Computed values

- GaAl2AsSb2 [Imm2]: DFT-r2SCAN average volume per atom 27.1 Å³ per atom
- Rb2GeS3 [C2/m], +1.5% biaxial strain in the (001) plane: DFT-PBEsol average volume per atom 30.7 Å³ per atom [measured: unstrained Rb2GeS3 (C2/m): volume = 30.40 Å³/atom (296 K, diffraction)]
- tetragonal Sc2YN3 (scandium yttrium nitride) [I4/mmm, no. 139]: PET-OMat-S (machine-learned potential) C44 138.7 GPa
- TaSbO5 [I4mm]: DFT-PBEsol ΔEf -1.90 eV/atom